Computed values

Task: estimate the r2SCAN meta-GGA result for Y₂PdGa₆ (space group Fm3̄m).
Answer: B0 92 GPa

Task: estimate the r²SCAN+U result for MoPO₄ (space group Cmcm).
Answer: B0 117 GPa

Q: What does r2SCAN meta-GGA give for Ti₈CrGa₂ (space group Immm)?
A: The B0 is 105 GPa.

Q: What does r2SCAN meta-GGA give for Ca₂PtZn₅ (space group Cmcm)?
A: The B0 is 67 GPa.

Q: What does r2SCAN meta-GGA give for ThZr₂F₁₂ (space group C2/m)?
A: The B0 is 107 GPa.

Task: estimate the r²SCAN+rVV10 result for C₁₄H₂₆N₂O₁₀ (space group P1).
Answer: B0 19 GPa

Task: estimate the r2SCAN meta-GGA result for sphalerite (ZnS).
Answer: B0 78 GPa
In the lab, it shows a bulk modulus of 77.1 GPa.

Task: estimate the r2SCAN meta-GGA result for CuScHfSe₄ (space group Imma).
Answer: B0 72 GPa

Q: What does r²SCAN+rVV10 give for TaNi₂Te₂Se (space group P2₁/m)?
A: The B0 is 35 GPa.

Q: What does r2SCAN meta-GGA give for MnRh₅Ga₄ (space group P4/mmm)?
A: The B0 is 203 GPa.

Task: estimate the r2SCAN meta-GGA result for LaMn₃Si₂ (space group C2/m).
Answer: B0 80 GPa

Q: What does r2SCAN meta-GGA give for Sr₂TiSnO₆ (space group Fm3̄m)?
A: The B0 is 177 GPa.

Q: What does r²SCAN+rVV10 give for erniggliite (Tl₂SnAs₂S₆)?
A: The B0 is 37 GPa.

Q: What does r2SCAN meta-GGA give for CaZn11Al (space group C2/m)?
A: The B0 is 82 GPa.

Q: What does r²SCAN+rVV10 give for La₂CuGaSe₅ (space group Cmc2₁)?
A: The B0 is 56 GPa.

Q: What does r2SCAN meta-GGA give for CaGaAs (space group Cmcm)?
A: The B0 is 57 GPa.

Q: What does r²SCAN+U give for NaFe₃O₅ (space group Pnnm)?
A: The B0 is 133 GPa.

Q: What does r2SCAN meta-GGA give for Zr₃Pt₂In₃ (space group P6̄2m)?
A: The B0 is 128 GPa.

Q: What does r2SCAN meta-GGA give for Ba₂Ag₄Sn₃Bi (space group P4̄m2)?
A: The B0 is 53 GPa.

Task: estimate the r²SCAN+rVV10 result for BaYCuTe₂S (space group Cmcm).
Answer: B0 51 GPa

Q: What does r2SCAN meta-GGA give for LaRhPdSi2 (space group I-4m2)?
A: The B0 is 127 GPa.

Q: What does r2SCAN meta-GGA give for Hf2Ti3Zn3 (space group Pmmm)?
A: The B0 is 106 GPa.

Task: estimate the r2SCAN meta-GGA result for BaHfGe₂O₇ (space group C2).
Answer: B0 112 GPa

Task: estimate the r²SCAN+U result for MgMnGeO4 (space group Pnma).
Answer: B0 121 GPa

Task: estimate the r2SCAN meta-GGA result for NdRh3C (space group Pm-3m).
Answer: B0 202 GPa

Task: estimate the r2SCAN meta-GGA result for Ca₃P₃N₇ (space group P2/c).
Answer: B0 106 GPa

Q: What does r2SCAN meta-GGA give for Ti₄C₂AsS (space group P6̄m2)?
A: The B0 is 185 GPa.

Q: What does r2SCAN meta-GGA give for La₄IrGa₁₂ (space group Im3̄m)?
A: The B0 is 78 GPa.

Q: What does r2SCAN meta-GGA give for VMnAs₂ (space group P3̄m1)?
A: The B0 is 90 GPa.

Task: estimate the r²SCAN+rVV10 result for PbICl (space group Pnma).
Answer: B0 25 GPa

Task: estimate the r2SCAN meta-GGA result for La₂TeF₄ (space group R3̄m).
Answer: B0 91 GPa

Task: estimate the r2SCAN meta-GGA result for Ti₆NiRh (space group I4/mmm).
Answer: B0 144 GPa